1. 2H-BaNiO3 (space group P63/mmc): r2SCAN cell volume per atom 13.2 Å³/atom [experiment: volume = 13.20 Å³/atom (diffraction)]
2. BeCN2 (space group P1): r2SCAN+rVV10 cell volume per atom 8.8 Å³/atom
3. Br3OW (space group Immm, #71): r2SCAN cell volume per atom 26.9 Å³/atom
4. Ba3GeO9Si2 (space group C2/c, #15): r2SCAN+rVV10 cell volume per atom 17.2 Å³/atom